Formula; Space group; Theory; Energy of formation [eV/atom]; observed
Sn4SbTe7; P-3m1; vdW-DF-cx; -0.19; -
InGeS; P3m1, trigonal; r2SCAN+rVV10; -0.35; -
Ti2NbO6; I4_1/amd, tetragonal; DFT-r2SCAN; -3.13; -
monoclinic TiO; C2/m, monoclinic; r2SCAN+U; -2.60; formation enthalpy -542.6 kJ/mol (298 K, Kubaschewski thermochemical tables)
GaI; Cmcm, orthorhombic; r2SCAN+rVV10; -0.39; -
Y2S3; Immm, orthorhombic; DFT-r2SCAN; -2.40; Y2S3 (P21/m): formation enthalpy -1180 kJ/mol (298 K)
Zr7NbMo; R3, rhombohedral; DFT-r2SCAN; 0.04; -
chalcopyrite In0.5Al0.5As; -; DFT-HSE06; -0.48; -
Li5SrMgBi2Sb; R3m, rhombohedral; r2SCAN+rVV10; -0.75; -
ordered Ga0.2Al0.8; R-3m, rhombohedral; revTPSS; 0.00; -
β-SO3; -; optB86b-vdW; -1.10; formation enthalpy -454.51 kJ/mol (beta)
Sr2N; R-3m, rhombohedral; DFT-r2SCAN; -0.68; -
Pd7Ga2O10; P2/m, monoclinic; DFT-r2SCAN; -0.95; -
RbZnP; P63/mmc; r2SCAN+rVV10; -0.55; -
CaV2O6; Cmme; r2SCAN+U; -2.67; CaV2O6 (C2/m): formation enthalpy -2330 kJ/mol (298 K)
NaAlSn3; Pnma; HSE06+D3; -0.09; -